Calculated properties

Formula; Space group; Method; Result; expt.
PaAs2; P4/nmm; DFT-r2SCAN; "unscreened plasma frequency ω_p from the r²SCAN functional 3.78 eV; r2SCAN square-wire resistivity ρ (w = 8 nm, T = 300 K) 40.3 μΩ·cm; phonon-limited electrical resistivity at 77 K from the Ziman formula 6.09 μΩ·cm; temperature coefficient of the phonon-limited resistivity at room temperature in r2SCAN 0.349 % per K; r2SCAN Drude scattering time τ at room temperature 10.7 fs; ρ_max/ρ_min over crystal directions in r2SCAN 6.8"; -
tetragonal Sc2O; I41/amd; DFT-r2SCAN; "unscreened plasma frequency ω_p from the r²SCAN functional 2.59 eV; r2SCAN square-wire resistivity ρ (w = 8 nm, T = 300 K) 56.1 μΩ·cm; Ziman resistivity ρ_e-ph at T = 77 K (r²SCAN) 4.88 μΩ·cm; temperature coefficient of the phonon-limited resistivity at room temperature in r2SCAN 0.41 % per K; r2SCAN Drude scattering time τ at room temperature 13.8 fs; ρ_max/ρ_min over crystal directions in r2SCAN 1.58"; -
orthorhombic NbTi2B4; Immm; DFT-r2SCAN; "unscreened plasma frequency ω_p from the r²SCAN functional 4.08 eV; r2SCAN square-wire resistivity ρ (w = 8 nm, T = 300 K) 22.4 μΩ·cm; Ziman resistivity ρ_e-ph at T = 77 K (r²SCAN) 0.54 μΩ·cm; temperature coefficient of the phonon-limited resistivity at room temperature in r2SCAN 0.507 % per K; Drude scattering time τ at room temperature 22.5 fs; ρ_max/ρ_min over crystal directions in r2SCAN 1.53"; -
YPd2Al; P63/mmc; DFT-r2SCAN; "unscreened plasma frequency ω_p from the r²SCAN functional 5.17 eV; r2SCAN square-wire resistivity ρ (w = 8 nm, T = 300 K) 24.8 μΩ·cm; Ziman resistivity ρ_e-ph at T = 77 K (r²SCAN) 2.75 μΩ·cm; phonon-limited temperature coefficient of resistivity α (300 K) 0.36 % per K; r2SCAN Drude scattering time τ at room temperature 11.1 fs; ρ_max/ρ_min over crystal directions in r2SCAN 1.68"; -
Y2Ni2Sn; Immm; DFT-r2SCAN; "unscreened plasma frequency ω_p from the r²SCAN functional 3.64 eV; r2SCAN square-wire resistivity ρ (w = 8 nm, T = 300 K) 42.5 μΩ·cm; Ziman resistivity ρ_e-ph at T = 77 K (r²SCAN) 6.93 μΩ·cm; temperature coefficient of the phonon-limited resistivity at room temperature in r2SCAN 0.35 % per K; r2SCAN Drude scattering time τ at room temperature 9.9 fs; ρ_max/ρ_min over crystal directions in r2SCAN 2"; -
hexagonal BiCuYb; P63mc; DFT-r2SCAN; "unscreened plasma frequency ω_p from the r²SCAN functional 1.78 eV; r2SCAN square-wire resistivity ρ (w = 8 nm, T = 300 K) 77.6 μΩ·cm; phonon-limited electrical resistivity at 77 K from the Ziman formula 7.02 μΩ·cm; temperature coefficient of the phonon-limited resistivity at room temperature in r2SCAN 0.341 % per K; r2SCAN Drude scattering time τ at room temperature 48.1 fs; ρ_max/ρ_min over crystal directions in r2SCAN 2.2"; -
hexagonal BeSrSi; P-6m2; DFT-r2SCAN; "unscreened plasma frequency ω_p from the r²SCAN functional 2.52 eV; r2SCAN square-wire resistivity ρ (w = 8 nm, T = 300 K) 72.5 μΩ·cm; Ziman resistivity ρ_e-ph at T = 77 K (r²SCAN) 5.10 μΩ·cm; temperature coefficient of the phonon-limited resistivity at room temperature in r2SCAN 0.43 % per K; r2SCAN Drude scattering time τ at room temperature 14.4 fs; electrical resistivity anisotropy ratio (max/min) 2.25"; -
NaCaCu2As2; P-3m1; DFT-r2SCAN; "unscreened plasma frequency ω_p from the r²SCAN functional 3.93 eV; r2SCAN square-wire resistivity ρ (w = 8 nm, T = 300 K) 19.4 μΩ·cm; Ziman resistivity ρ_e-ph at T = 77 K (r²SCAN) 1.96 μΩ·cm; temperature coefficient of the phonon-limited resistivity at room temperature in r2SCAN 0.369 % per K; r2SCAN Drude scattering time τ at room temperature 23.8 fs; electrical resistivity anisotropy ratio (max/min) 254.98"; -
B2 CdLu; -; DFT-r2SCAN; "unscreened plasma frequency ω_p from the r²SCAN functional 5.11 eV; r2SCAN square-wire resistivity ρ (w = 8 nm, T = 300 K) 25.7 μΩ·cm; phonon-limited electrical resistivity at 77 K from the Ziman formula 3.24 μΩ·cm; temperature coefficient of the phonon-limited resistivity at room temperature in r2SCAN 0.34 % per K; r2SCAN Drude scattering time τ at room temperature 12.0 fs; ρ_max/ρ_min over crystal directions in r2SCAN 1"; -
tetragonal Pt3SmB; P4mm; DFT-r2SCAN; "unscreened plasma frequency ω_p from the r²SCAN functional 3.92 eV; r2SCAN square-wire resistivity ρ (w = 8 nm, T = 300 K) 36.3 μΩ·cm; Ziman resistivity ρ_e-ph at T = 77 K (r²SCAN) 1.52 μΩ·cm; phonon-limited temperature coefficient of resistivity α (300 K) 0.379 % per K; r2SCAN Drude scattering time τ at room temperature 36.7 fs; ρ_max/ρ_min over crystal directions in r2SCAN 1.2"; -
A15 Ta3Sb; -; DFT-r2SCAN; "unscreened plasma frequency ω_p from the r²SCAN functional 2.55 eV; r2SCAN square-wire resistivity ρ (w = 8 nm, T = 300 K) 91.7 μΩ·cm; Ziman resistivity ρ_e-ph at T = 77 K (r²SCAN) 10.96 μΩ·cm; temperature coefficient of the phonon-limited resistivity at room temperature in r2SCAN 0.35 % per K; Drude scattering time τ at room temperature 11.8 fs; ρ_max/ρ_min over crystal directions in r2SCAN 1"; -
Li2CuAs; P63/mmc; DFT-r2SCAN; "unscreened plasma frequency ω_p from the r²SCAN functional 2.14 eV; Ziman resistivity ρ_e-ph at T = 77 K (r²SCAN) 5.47 μΩ·cm; temperature coefficient of the phonon-limited resistivity at room temperature in r2SCAN 0.382 % per K; r2SCAN Drude scattering time τ at room temperature 27.8 fs; electrical resistivity anisotropy ratio (max/min) 3.45; phonon-limited electrical resistivity at room temperature in the lowest-resistivity direction 29.23 μΩ·cm"; -
tetragonal Ru2YP2; I4/mmm; DFT-r2SCAN; "unscreened plasma frequency ω_p from the r²SCAN functional 4.33 eV; r2SCAN square-wire resistivity ρ (w = 8 nm, T = 300 K) 22.5 μΩ·cm; Ziman resistivity ρ_e-ph at T = 77 K (r²SCAN) 2.55 μΩ·cm; temperature coefficient of the phonon-limited resistivity at room temperature in r2SCAN 0.39 % per K; Drude scattering time τ at room temperature 12.3 fs; ρ_max/ρ_min over crystal directions in r2SCAN 2.39"; -
orthorhombic ZnTi3N; Cmcm; DFT-r2SCAN; "unscreened plasma frequency ω_p from the r²SCAN functional 3.25 eV; r2SCAN square-wire resistivity ρ (w = 8 nm, T = 300 K) 29.1 μΩ·cm; phonon-limited electrical resistivity at 77 K from the Ziman formula 4.48 μΩ·cm; temperature coefficient of the phonon-limited resistivity at room temperature in r2SCAN 0.401 % per K; r2SCAN Drude scattering time τ at room temperature 10.5 fs; ρ_max/ρ_min over crystal directions in r2SCAN 5.92"; -
trigonal Bi2PtLi; P-3m1; DFT-r2SCAN; "unscreened plasma frequency ω_p from the r²SCAN functional 5.27 eV; r2SCAN square-wire resistivity ρ (w = 8 nm, T = 300 K) 29.8 μΩ·cm; Ziman resistivity ρ_e-ph at T = 77 K (r²SCAN) 3.46 μΩ·cm; temperature coefficient of the phonon-limited resistivity at room temperature in r2SCAN 0.347 % per K; r2SCAN Drude scattering time τ at room temperature 10.7 fs; electrical resistivity anisotropy ratio (max/min) 2.30"; -
MgNi3In2; P6/mmm; DFT-r2SCAN; "unscreened plasma frequency ω_p from the r²SCAN functional 4.96 eV; r2SCAN square-wire resistivity ρ (w = 8 nm, T = 300 K) 11.4 μΩ·cm; Ziman resistivity ρ_e-ph at T = 77 K (r²SCAN) 2.08 μΩ·cm; phonon-limited temperature coefficient of resistivity α (300 K) 0.36 % per K; r2SCAN Drude scattering time τ at room temperature 16.7 fs; ρ_max/ρ_min over crystal directions in r2SCAN 4.33"; -
hexagonal Be5Sc; P6/mmm; DFT-r2SCAN; "unscreened plasma frequency ω_p from the r²SCAN functional 5.44 eV; r2SCAN square-wire resistivity ρ (w = 8 nm, T = 300 K) 15.8 μΩ·cm; phonon-limited electrical resistivity at 77 K from the Ziman formula 0.48 μΩ·cm; temperature coefficient of the phonon-limited resistivity at room temperature in r2SCAN 0.51 % per K; r2SCAN Drude scattering time τ at room temperature 17.6 fs; ρ_max/ρ_min over crystal directions in r2SCAN 1.27"; -
cubic dirhodium phosphide; Fm-3m; DFT-r2SCAN; "unscreened plasma frequency ω_p from the r²SCAN functional 6.85 eV; r2SCAN square-wire resistivity ρ (w = 8 nm, T = 300 K) 15.9 μΩ·cm; phonon-limited electrical resistivity at 77 K from the Ziman formula 0.51 μΩ·cm; temperature coefficient of the phonon-limited resistivity at room temperature in r2SCAN 0.38 % per K; r2SCAN Drude scattering time τ at room temperature 26.5 fs; ρ_max/ρ_min over crystal directions in r2SCAN 1"; -
NaLi2CdTl2; P4/mmm; DFT-r2SCAN; "unscreened plasma frequency ω_p from the r²SCAN functional 7.18 eV; r2SCAN square-wire resistivity ρ (w = 8 nm, T = 300 K) 22.0 μΩ·cm; Ziman resistivity ρ_e-ph at T = 77 K (r²SCAN) 3.90 μΩ·cm; temperature coefficient of the phonon-limited resistivity at room temperature in r2SCAN 0.34 % per K; r2SCAN Drude scattering time τ at room temperature 5.5 fs; ρ_max/ρ_min over crystal directions in r2SCAN 1.6"; -
tetragonal RhKAs; P4/nmm; DFT-r2SCAN; "unscreened plasma frequency ω_p from the r²SCAN functional 2.90 eV; r2SCAN square-wire resistivity ρ (w = 8 nm, T = 300 K) 42.4 μΩ·cm; Ziman resistivity ρ_e-ph at T = 77 K (r²SCAN) 6.88 μΩ·cm; temperature coefficient of the phonon-limited resistivity at room temperature in r2SCAN 0.36 % per K; r2SCAN Drude scattering time τ at room temperature 14.5 fs; ρ_max/ρ_min over crystal directions in r2SCAN 13.53"; -
tetragonal zirconium silicon telluride; P4/nmm; DFT-r2SCAN; "unscreened plasma frequency ω_p from the r²SCAN functional 3.50 eV; r2SCAN square-wire resistivity ρ (w = 8 nm, T = 300 K) 34.9 μΩ·cm; Ziman resistivity ρ_e-ph at T = 77 K (r²SCAN) 2.03 μΩ·cm; temperature coefficient of the phonon-limited resistivity at room temperature in r2SCAN 0.39 % per K; r2SCAN Drude scattering time τ at room temperature 21.1 fs; electrical resistivity anisotropy ratio (max/min) 12.77"; -
ZrSiS; P4/nmm; DFT-r2SCAN; "unscreened plasma frequency ω_p from the r²SCAN functional 2.52 eV; r2SCAN square-wire resistivity ρ (w = 8 nm, T = 300 K) 60.2 μΩ·cm; Ziman resistivity ρ_e-ph at T = 77 K (r²SCAN) 1.42 μΩ·cm; temperature coefficient of the phonon-limited resistivity at room temperature in r2SCAN 0.42 % per K; r2SCAN Drude scattering time τ at room temperature 39.8 fs; ρ_max/ρ_min over crystal directions in r2SCAN 7.42"; plasma energy = 3.17 eV (in the basal plane, 295 K, polarised reflectivity)
cubic AlY3O; Pm-3m; DFT-r2SCAN; "unscreened plasma frequency ω_p from the r²SCAN functional 4.01 eV; r2SCAN square-wire resistivity ρ (w = 8 nm, T = 300 K) 49.2 μΩ·cm; Ziman resistivity ρ_e-ph at T = 77 K (r²SCAN) 4.52 μΩ·cm; temperature coefficient of the phonon-limited resistivity at room temperature in r2SCAN 0.38 % per K; r2SCAN Drude scattering time τ at room temperature 9.7 fs; ρ_max/ρ_min over crystal directions in r2SCAN 1"; -
Li3H2; R-3m; DFT-r2SCAN; "unscreened plasma frequency ω_p from the r²SCAN functional 3.67 eV; r2SCAN square-wire resistivity ρ (w = 8 nm, T = 300 K) 33.6 μΩ·cm; Ziman resistivity ρ_e-ph at T = 77 K (r²SCAN) 0.84 μΩ·cm; temperature coefficient of the phonon-limited resistivity at room temperature in r2SCAN 0.518 % per K; r2SCAN Drude scattering time τ at room temperature 24.1 fs; electrical resistivity anisotropy ratio (max/min) 3.83"; -
BaIr2P2; I4/mmm; DFT-r2SCAN; "unscreened plasma frequency ω_p from the r²SCAN functional 4.33 eV; r2SCAN square-wire resistivity ρ (w = 8 nm, T = 300 K) 52.0 μΩ·cm; Ziman resistivity ρ_e-ph at T = 77 K (r²SCAN) 6.08 μΩ·cm; phonon-limited temperature coefficient of resistivity α (300 K) 0.37 % per K; r2SCAN Drude scattering time τ at room temperature 7.0 fs; ρ_max/ρ_min over crystal directions in r2SCAN 1.12"; -
orthorhombic In2Ba; Imma; DFT-r2SCAN; "unscreened plasma frequency ω_p from the r²SCAN functional 2.19 eV; r2SCAN square-wire resistivity ρ (w = 8 nm, T = 300 K) 69.0 μΩ·cm; Ziman resistivity ρ_e-ph at T = 77 K (r²SCAN) 9.37 μΩ·cm; temperature coefficient of the phonon-limited resistivity at room temperature in r2SCAN 0.34 % per K; r2SCAN Drude scattering time τ at room temperature 23.1 fs; ρ_max/ρ_min over crystal directions in r2SCAN 2.26"; -
tetragonal PtCaH2; P4/mmm; DFT-r2SCAN; "unscreened plasma frequency ω_p from the r²SCAN functional 7.06 eV; r2SCAN square-wire resistivity ρ (w = 8 nm, T = 300 K) 9.1 μΩ·cm; Ziman resistivity ρ_e-ph at T = 77 K (r²SCAN) 1.13 μΩ·cm; temperature coefficient of the phonon-limited resistivity at room temperature in r2SCAN 0.55 % per K; Drude scattering time τ at room temperature 12.0 fs; ρ_max/ρ_min over crystal directions in r2SCAN 2.39"; -
perovskite NiLiH3; -; DFT-r2SCAN; "unscreened plasma frequency ω_p from the r²SCAN functional 6.27 eV; r2SCAN square-wire resistivity ρ (w = 8 nm, T = 300 K) 8.2 μΩ·cm; phonon-limited electrical resistivity at 77 K from the Ziman formula 0.12 μΩ·cm; temperature coefficient of the phonon-limited resistivity at room temperature in r2SCAN 0.67 % per K; r2SCAN Drude scattering time τ at room temperature 34.6 fs; ρ_max/ρ_min over crystal directions in r2SCAN 1"; -
orthorhombic Tc2NbGe; Cmcm; DFT-r2SCAN; "unscreened plasma frequency ω_p from the r²SCAN functional 3.07 eV; r2SCAN square-wire resistivity ρ (w = 8 nm, T = 300 K) 36.4 μΩ·cm; Ziman resistivity ρ_e-ph at T = 77 K (r²SCAN) 5.59 μΩ·cm; temperature coefficient of the phonon-limited resistivity at room temperature in r2SCAN 0.37 % per K; r2SCAN Drude scattering time τ at room temperature 12.3 fs; ρ_max/ρ_min over crystal directions in r2SCAN 3.73"; -
orthorhombic Be2PdRh; Cmmm; DFT-r2SCAN; "unscreened plasma frequency ω_p from the r²SCAN functional 6.25 eV; r2SCAN square-wire resistivity ρ (w = 8 nm, T = 300 K) 18.8 μΩ·cm; Ziman resistivity ρ_e-ph at T = 77 K (r²SCAN) 0.51 μΩ·cm; temperature coefficient of the phonon-limited resistivity at room temperature in r2SCAN 0.42 % per K; r2SCAN Drude scattering time τ at room temperature 25.7 fs; ρ_max/ρ_min over crystal directions in r2SCAN 1.1"; -
KCo2As2; I4/mmm; DFT-r2SCAN; "unscreened plasma frequency ω_p from the r²SCAN functional 3.16 eV; r2SCAN square-wire resistivity ρ (w = 8 nm, T = 300 K) 30.8 μΩ·cm; Ziman resistivity ρ_e-ph at T = 77 K (r²SCAN) 3.51 μΩ·cm; temperature coefficient of the phonon-limited resistivity at room temperature in r2SCAN 0.37 % per K; r2SCAN Drude scattering time τ at room temperature 21.2 fs; ρ_max/ρ_min over crystal directions in r2SCAN 7.12"; -
tetragonal Cu4PdLi; P4/mmm; DFT-r2SCAN; "unscreened plasma frequency ω_p from the r²SCAN functional 5.97 eV; r2SCAN square-wire resistivity ρ (w = 8 nm, T = 300 K) 12.8 μΩ·cm; phonon-limited electrical resistivity at 77 K from the Ziman formula 0.65 μΩ·cm; temperature coefficient of the phonon-limited resistivity at room temperature in r2SCAN 0.372 % per K; r2SCAN Drude scattering time τ at room temperature 31.0 fs; ρ_max/ρ_min over crystal directions in r2SCAN 1.51"; -